C6H3ClF5N (P-1): calculated and measured properties

Volume
- calculated, r2SCAN+rVV10: 11.96 Å³/atom
- measured: 12.79 Å³/atom (173 K, diffraction)